In the lab, unstrained Ni2SiO4 (Fd-3m) shows a volume of 9.30 Å³/atom (296 K, diffraction). Ni$_{2}$SiO$_{4}$ (space group Fd$\bar{3}$m) ((110) in-plane biaxial strain of +1.6%) was studied in Hartree-Fock, where its atomic volume equals 9.8 Å³/atom.
Within PBEsol, B$_{2}$CS (space group I$\bar{4}$2d) (remark: without LO-TO splitting) is found to have a top zone-centre optical mode of 1022 cm⁻¹.
Zn2HfO4 (space group C2/m) was studied in SCAN+rVV10 (remark: doubtful: it includes the strain energy of another functional's geometry), where its formation energy equals -2.58 eV/atom.
cubic GaAs (+4.5% shear deformation between [001] and [110]) was studied in AM05, where its strain energy E$_{s}$ equals 8.021 meV per atom and its shear stress component equals 2.450 GPa.
CuHgTlTe$_{3}$ (space group Cm) was studied in PBEsol (remark: without LO-TO splitting), where its top zone-centre optical mode equals 180 cm⁻¹.
LaMo$_{2}$Si$_{2}$C (space group P4/mmm) (uniaxial [110] strain of +0.8%) was studied in vdW-DF3-opt2, where its atomic volume equals 16.3 Å³/atom.
AuIn$_{3}$As$_{2}$Te$_{2}$ (space group P$\bar{4}$m2) (at p = 6 GPa) was studied in PET-OMat-S (machine-learned potential) (remark: without LO-TO splitting), where its top zone-centre optical mode equals 232 cm⁻¹.
NbV$_{2}$Pd$_{3}$ (space group P4/mmm) was studied in rVV10, where its DOS near E$_{F}$ (about ±0.2 eV) equals 0.997 states/eV per atom.
In experiments on unstrained V3Pb (A15, Pm-3n), the band gap is 0 eV (a metal, no gap). V3Pb (space group Pm-3n) (on the lattice of V3Pt) was studied in HSE06, where its computed bandgap energy equals 0.00 eV.
Within SevenNet-l3i5 (machine-learned potential), CdSnTeO$_{6}$ (space group P312) is found to have a formation energy of -1.25 eV/atom.
Bi2O2Se (space group I4/mmm) (+3% shear strain between [001] and [110]) was studied in PBEsol, where its strain energy E$_{s}$ equals 0.995 meV per atom and its shear stress component equals 0.600 GPa.
SrRuNiO6 (space group P312) was studied in r2SCAN, where its DOS near E$_{F}$ (about ±0.2 eV) equals 0.425 states/eV per atom, its degree of spin polarisation around E$_{F}$ equals 100 % and its largest local spin magnetic moment μ$_{spin}$ equals 1.156 Bohr magnetons.
Experiment gives CuScO2 (P63/mmc) a volume of 12.79 Å³/atom (250 K, diffraction). Within PET-MAD-S 1.6 (machine-learned potential), CuScO$_{2}$ (space group C2/m) is found to have an atomic volume of 12.7 Å³/atom.
Within PBEsol, BaC$_{2}$N$_{2}$Se$_{2}$ (space group C2/c) is found to have a formation energy of -0.31 eV/atom.
Within r²SCAN+SOC, La$_{2}$PdCuZn$_{4}$ (space group Amm2) is found to have a DOS near E$_{F}$ (about ±0.2 eV) of 0.412 states/eV per atom.
Ge$_{2}$In$_{2}$STe$_{4}$ (space group P$\bar{3}$m1) was studied in HSE06 (remark: doubtful), where its computed minimum direct energy gap equals 0.722 eV.
NiAu$_{7}$ (space group Fm$\bar{3}$m) was studied in PBEsol (remark: without LO-TO splitting), where its top zone-centre optical mode equals 175 cm⁻¹.
Within LDA, SrCa$_{2}$O$_{3}$ (space group P$\bar{3}$m1) is found to have a harmonic mean of the directional hole effective masses of 0.792 m_0.
Cs$_{2}$GaCl$_{5}$ (space group I4mm) was studied in BLYP, where its formation energy equals -1.66 eV/atom.
ScRh2NiB (space group P4/mmm) was studied in rev-vdW-DF2, where its atomic volume equals 13.1 Å³/atom.
Within r²SCAN+rVV10, Hf4PdHg (space group P4/mmm) is found to have an atomic volume of 20.1 Å³/atom.
Within PBEsol+D3(BJ), MgCdSeS (space group Pc) (remark: doubtful: it includes the strain energy of another functional's geometry) is found to have a formation energy of -0.87 eV/atom.
Mo$_{3}$W$_{5}$ (space group Cmmm) was studied in PET-OMat-S (machine-learned potential), where its atomic volume equals 16.0 Å³/atom.
In the lab, TiMn2 (P63/mmc) shows a volume of 13.38 Å³/atom (diffraction). Within HSE06, TiMn$_{2}$ (space group I4/mmm) is found to have an atomic volume of 12.1 Å³/atom.
Within MS-B86bl, MnCo$_{5}$Pt$_{2}$ (space group I4/mmm) is found to have a DOS near E$_{F}$ (about ±0.2 eV) of 0.496 states/eV per atom, a degree of spin polarisation around E$_{F}$ of -23.06 % and a largest local spin magnetic moment μ$_{spin}$ of 3.577 Bohr magnetons.
Ti$_{2}$Ir (space group I4/mmm) was studied in PET-OMat-S (machine-learned potential), where its minimum optical phonon frequency ω$_{min}$ at the Γ point (imaginary modes negative) equals 169.2 cm⁻¹.
K$_{2}$NaBr$_{3}$ (space group Immm) was studied in HSE06+BSE, where its exciton binding energy (lowest direct state) equals 0.815 eV, its lowest bright exciton energy equals 4.521 eV and its index of refraction n at a wavelength of 589 nm accounting for electron-hole attraction equals 1.825.
Within vdW-DF-cx, K$_{2}$LuInO$_{4}$ (space group P2/m) is found to have a computed minimum direct energy gap of 2.420 eV.
Within HSE06, Ag$_{2}$Pb$_{2}$S$_{3}$ (space group C2/m) (fixed Na$_{2}$Pb$_{2}$S$_{3}$ cell) is found to have a minimum optical phonon frequency ω$_{min}$ at the Γ point (imaginary modes negative) of -57.10 cm⁻¹.
I$_{8}$BrCl$_{3}$ (space group P1) ((100) in-plane biaxial strain of -1.5%) was studied in HSE06+D3(BJ), where its atomic volume equals 37.6 Å³/atom.
Within rVV10, Te4Sb3AsCl4 (space group Cm) (-3% biaxial strain in the (001) plane, other dimensions held) is found to have an average nearest-neighbor distance ⟨d$_{NN}$⟩ of 2.834 Å, a min. Te–1NN distance of 2.745 Å and a longest Te–neighbour distance in the first coordination sphere of 3.046 Å.
Within HSE06, SrMoSe$_{4}$ (space group I4$_{1}$/a) is found to have a computed bandgap energy of 0.94 eV.